Simulation summary

## pseudobrookite magnesium dititanate, +1.8% shear, axes [010] and [100]
HSE results
calculated E_gap: 4.43 eV
experimental value: unstrained MgTi2O5 (pseudobrookite, Cmcm): band gap 3.4 eV

## VBr3 (vanadium tribromide) (C2/m), magnetic ordering: ferromagnetic
HSE06+D3(BJ) results
calculated E_gap: 2.15 eV

## SnCN2 (R-3m)
GGA-PBEsol results
calculated E_gap: 0.34 eV

## HfMo3S6Te2 (P3m1)
HSE06+D3(BJ) results
calculated E_gap: 0.00 eV

## ScFeGe (I4/mmm), magnetic ordering: ferromagnetic
PBEsol+SOC results
calculated E_gap: 0.00 eV

## HfSi2O6 (C222)
DFT-LDA results
calculated E_gap: 4.76 eV

## LiNbO3-type zinc metatitanate, +2.25% shear, axes [0001] and [1-100]
HSE results
calculated E_gap: 4.60 eV
experimental value: unstrained ZnTiO3 (R-3): band gap 3.1 eV

## TeSe3O (P1), +1.5% strain applied along the [010] axis
B3PW91 results
calculated E_gap: 2.16 eV

## BaMoPO6 (P312)
LAK results
calculated E_gap: 1.27 eV

## PtAlNi (P3m1)
N12 results
calculated E_gap: 0.00 eV

## W5Co (Cmmm)
HSE results
calculated E_gap: 0.00 eV

## WMoS4 (Amm2)
HSE results
calculated E_gap: 1.55 eV
experimental value: WMoS4 (alloy, P63/mmc): band gap 1.4 eV (photoluminescence at ambient conditions)

## La2Cu3Al4Ge (P-4m2), on the lattice of La2Au3Al4Ge
HSE results
calculated E_gap: 0.00 eV

## Pb3SnS4 (C2/c), -1% strain applied along the [001] axis
mBJ results
calculated E_gap: 0.69 eV

## BaSr2CaMg4Co4Sn8 (I4/mmm), fixed BaSr2CaMg4Co4Ga8 cell
HSEsol results
calculated E_gap: 0.00 eV

## Nb3TiB2Sn2 (P3m1)
HSE results
calculated E_gap: 0.00 eV

## Ta3Zr2Fe2 (C2/m), +2.4% equibiaxial strain in (001), other strain components zero
HSE results
calculated E_gap: 0.00 eV

## In3GaBSb5 (R3m)
v2-sregTM results
calculated E_gap: 0.00 eV

## La2InO2 (I4/mmm)
HSEsol results
calculated E_gap: 0.00 eV

## LaAlCl6 (C2)
HSE06+D3 results
remark: doubtful: two programs disagree under rev-vdW-DF2
calculated E_gap: 5.84 eV

## Ti2Zr2O (P4/mmm), +1.6% biaxial strain in the (110) plane
r²SCAN results
calculated E_gap: 0.00 eV

## Mn2FeCo (Amm2), -1% (001) biaxial strain
GGA-PBEsol results
calculated E_gap: 0.00 eV

## Ba2NiCu3Si2 (P3m1)
HSE results
calculated E_gap: 0.00 eV

## Hf3Ta4TiSi4 (Amm2), +2% equibiaxial strain in (001), other strain components zero
HSE results
calculated E_gap: 0.00 eV

## perovskite potassium trifluoromagnesate (Pm-3m)
PBEsol+D3 results
calculated E_gap: 7.11 eV

## CaMgPd2Si2 (P-3m1), +0.5% strain applied along the [11-20] axis
SCAN+rVV10 results
calculated E_gap: 0.00 eV

## LiGaCl4 (lithium tetrachlorogallate) (I-4)
GW (G0W0 from r2SCAN) results
calculated E_gap: 8.03 eV

## La2Au3Al4Ge (P-4m2)
HSEsol+SOC results
calculated E_gap: 0.00 eV

## BaCuZn2 (Cmcm), +1% biaxial strain in the (100) plane
GGA-PBEsol results
calculated E_gap: 0.00 eV

## In2Al4As5Sb (P3m1), 2 GPa
B3PW91 results
calculated E_gap: 1.61 eV

## Mg2ZrTiN4 (P2/m)
HSE results
calculated E_gap: 1.55 eV

## ScPt5As (P4/mmm)
r2SCAN+rVV10 results
calculated E_gap: 0.00 eV